DFT results

HfSSe [P3m1], +1% uniaxial strain along [11-20] | PBE+D3(BJ) | cell parameter a: 3.664 Å | length of lattice vector c: 5.903 Å | crystallographic density D_x: 6.965 g cm⁻³ | average distance from each atom to its closest neighbor: 2.581 Å | shortest Hf–neighbor distance in the first coordination shell: 2.538 Å | longest Hf–neighbour distance in the first coordination sphere: 2.677 Å
AgFeGa4Se8 [C2, monoclinic] | PBE | cell parameter a: 12.98 Å | unit-cell edge length b: 5.485 Å | length of lattice vector c: 10.92 Å | crystallographic density D_x: 5.053 g cm⁻³ | average distance from each atom to its closest neighbor: 2.436 Å | β angle of the conventional unit cell: 114.7 degrees
BaSrNBr [R3m, rhombohedral], +2.4% uniaxial deformation along [0001] | PBEsol | cell parameter a: 3.965 Å | length of lattice vector c: 23.36 Å | crystallographic density D_x: 4.995 g cm⁻³ | average distance from each atom to its closest neighbor: 2.820 Å | shortest Br–neighbor distance in the first coordination shell: 3.218 Å | longest Br–neighbour distance in the first coordination sphere: 3.517 Å
Li3AgCr2F12 [P-3, trigonal] | PBE+U | cell parameter a: 5.120 Å | length of lattice vector c: 9.690 Å
ordered Hf0.5Zr0.5S2, nanosheet | r2SCAN | cell parameter a: 3.665 Å | unit-cell edge length b: 12.69 Å | average distance from each atom to its closest neighbor: 2.548 Å | thickness between the outermost atoms: 2.890 Å | shortest Hf–neighbor distance in the first coordination shell: 2.539 Å | longest Hf–neighbour distance in the first coordination sphere: 2.546 Å
SbSI [Pnma, orthorhombic], (001)-plane biaxial strain: +1% | PBE+D3(BJ) | cell parameter a: 8.518 Å | unit-cell edge length b: 4.097 Å | length of lattice vector c: 10.02 Å | crystallographic density D_x: 5.332 g cm⁻³ | average distance from each atom to its closest neighbor: 2.708 Å | shortest Sb–neighbor distance in the first coordination shell: 2.503 Å; vs experiment: SbSI (Pnma): a = 8.52, b = 4.1, c = 10.13 Å (diffraction, on the paper's own axes); unstrained SbSI (Pnma): density 5.33 g/cm³ (308 K, X-ray)
PbCdS2 [P3m1, trigonal] | PBE | cell parameter a: 4.259 Å | length of lattice vector c: 7.820 Å | crystallographic density D_x: 5.188 g cm⁻³ | average distance from each atom to its closest neighbor: 2.641 Å | shortest Pb–neighbor distance in the first coordination shell: 2.787 Å | longest Pb–neighbour distance in the first coordination sphere: 3.119 Å
Ag2TaSbO6 [R-3, rhombohedral] | PBE | cell parameter a: 5.557 Å | length of lattice vector c: 13.84 Å | crystallographic density D_x: 8.271 g cm⁻³ | average distance from each atom to its closest neighbor: 2.089 Å
WMoSe2Te2 [P-6m2, hexagonal], (0001)-plane biaxial strain: -0.75% | PBE+D3(BJ) | cell parameter a: 3.362 Å | length of lattice vector c: 13.25 Å | crystallographic density D_x: 8.871 g cm⁻³ | average distance from each atom to its closest neighbor: 2.626 Å | shortest W–neighbor distance in the first coordination shell: 2.706 Å | longest W–neighbour distance in the first coordination sphere: 2.706 Å
Bi8Te9 [R-3m, rhombohedral], (0001)-plane biaxial strain: +0.75% | PBE+D3(BJ) | cell parameter a: 4.444 Å | length of lattice vector c: 101.2 Å | crystallographic density D_x: 8.118 g cm⁻³ | average distance from each atom to its closest neighbor: 3.109 Å | shortest Bi–neighbor distance in the first coordination shell: 3.064 Å | longest Bi–neighbour distance in the first coordination sphere: 3.257 Å; vs experiment: unstrained Bi8Te9 (R-3m): a = 4.41, c = 103 Å (diffraction)
Sn2PbSi [Pmm2, orthorhombic], +2.25% uniaxial deformation along [010] | PBEsol | cell parameter a: 4.433 Å | unit-cell edge length b: 4.612 Å | length of lattice vector c: 6.350 Å | crystallographic density D_x: 6.047 g cm⁻³ | average distance from each atom to its closest neighbor: 2.711 Å | shortest Pb–neighbor distance in the first coordination shell: 2.723 Å
PtPdSe4 [P21/c, monoclinic], pressure: 2 GPa | rev-vdW-DF2 | cell parameter a: 5.928 Å | unit-cell edge length b: 5.978 Å | length of lattice vector c: 6.832 Å | crystallographic density D_x: 8.470 g cm⁻³ | average distance from each atom to its closest neighbor: 2.476 Å | shortest Se–neighbor distance in the first coordination shell: 2.462 Å